Calculations on hexagonal WTaRu6 intermetallic (P-6m2) with r²SCAN+D3(BJ)+SOC yield a calculated band gap of 0.00 eV.
With HSE06, we obtain for orthorhombic BaAgInSn2 intermetallic (Imm2) a calculated band gap of 0.00 eV.
Calculations on SrCaPt2Mg (Imm2) with r2SCAN yield a calculated band gap of 0.00 eV.
Calculations on Ir2PdZn3 (Cmmm) with optB86b-vdW yield a calculated band gap of 0.00 eV.
With HSE06, we obtain for SrClBr (R-3m) (+1% biaxial strain in the (11-20) plane) a calculated band gap of 5.83 eV.
As measured, unstrained As2Se3 (amorphous) has an optical gap of 1.77 eV. With r²SCAN+D3(BJ), we obtain for monoclinic As2Se3 (C2/m) (uniaxial strain ε = -0.5% along [010]) a calculated band gap of 0.78 eV.
With PBEsol, we obtain for In3Ga4P7 (R3m) a calculated band gap of 0.76 eV.
With optB86b-vdW, we obtain for monoclinic calcium aluminum oxide (CaAl2O4) (P21/m) a calculated band gap of 5.15 eV.
Calculations on Ti6AgSn2 (P-62m) with HSEsol yield a calculated band gap of 0.00 eV.
When HfS2 (P-3m1) is measured, the band gap is 2.0 eV (1T layered). With CAM-B3LYP, we obtain for 1T-HfS2 (P-3m1) a calculated band gap of 4.53 eV.
With HSE06, we obtain for LaPdMnGe2 (I-4m2) (+2% biaxial strain in the (110) plane, other dimensions held) a calculated band gap of 0.00 eV.
Calculations on trigonal Hg5Be3S6Se2 (P3m1) with HISS yield a calculated band gap of 0.73 eV.
Calculations on BaSrZn2Sn2 (P-3m1) with HSE12 yield a calculated band gap of 0.00 eV.
Calculations on tetragonal FeSn2 intermetallic (P4/mmm) with LAK yield a calculated band gap of 0.00 eV.
Calculations on tetragonal Ga2SiTe (I-42d) (uniaxial strain ε = -1% along [001]) with HSE06 yield a calculated band gap of 1.42 eV.
With WC, we obtain for Al6Si5 (R-3c) (-1.6% biaxial strain in the (0001) plane) a calculated band gap of 0.36 eV.
With CAM-B3LYP+SOC, we obtain for orthorhombic Al3GaSb2Bi2 (Fmm2) a calculated band gap of 2.39 eV.
With LDA, we obtain for SeO2 (P212121) a calculated band gap of 3.32 eV.
With HSE06, we obtain for monoclinic SrGeAs2O8 (C2/m) a calculated band gap of 4.98 eV.
Measurements on unstrained BN (P-6m2) find an optical gap of 6.04 eV (deep-UV cryogenic micro-photoluminescence of the exciton). Calculations on hexagonal BN (P-6m2) (under uniaxial strain of -4.5% in the [1-100] direction, other dimensions fixed) with HSE06 yield a calculated band gap of 5.70 eV.
With PBE0-1/3, we obtain for trigonal Al2GaP2As (P3m1) (at 1 GPa) a calculated band gap of 3.26 eV.
When unstrained SrO (Fm-3m) is measured, the band gap is 5.8 eV. With mBEEF, we obtain for rock-salt SrO (Fm-3m) (uniaxial strain ε = +0.75% along [001]) a calculated band gap of 4.01 eV.
With HISS+SOC, we obtain for orthorhombic In5P4Sb (Imm2) ((100) biaxial strain, ε = -2.4%) a calculated band gap of 1.34 eV.
With TM, we obtain for hexagonal titanium sulfide (TiS) (P-6m2) a calculated band gap of 0.00 eV.